Simulation summary

## BiSbI6, two-dimensional crystal
DFT-PBE results
mean in-plane stiffness (2D Young's modulus): 10.02 N/m

## rhombohedral GaIn2Sc2N5 (space group R3m), neutral N self-interstitial, 30-atom cell
optB88-vdW results
net spin magnetic moment per cell: 1 Bohr magnetons
largest on-site spin moment: 0.202 Bohr magnetons

## cubic Ge7C (space group P-43m)
DFT-PBE results
N(E) within ~0.4 eV of EF: 0.129 states/eV per atom

## Mg3Al2O6 (space group R3m), neutral Al vacancy (6-fold site), 44-atom cell, from the pure elements
DFT-r2SCAN results
E_f: 11.23 eV

## trigonal Ga5InN6 (space group P3m1), As-for-N substitution (site 1 of 6), 1 in 18
DFT-PBE results
a: 3.322 angstrom
lattice constant c: 16.30 angstrom
doped-site bond distance d_avg, averaged over the 4 nearest neighbours: 2.324 angstrom
relative change in mean atomic volume: 4.316 %

## trigonal ordered W0.5Mo0.5N (space group P3m1), S-for-N substitution (site 2 of 4), 1 in 16
DFT-PBEsol results
N(E) within ~0.4 eV of EF: 0.429 states/eV per atom

## SrCaC2O6 (space group Pmc21)
DFT-r2SCAN results
a: 5.263 angstrom
lattice constant b: 6.407 angstrom
lattice constant c: 7.342 angstrom
crystallographic density Dx: 3.323 g cm⁻³
avg. NN distance rNN: 1.524 angstrom
average distance between Ca and its 7 nearest neighbours: 2.419 angstrom
measured: a = 5.214, b = 6.43, c = 7.301 Å (diffraction, on the paper's own axes)

## IrCoSi4 (space group R-3m), (11-20) surface, 5.8 Å film
DFT-PBE results
work function: 4.82 eV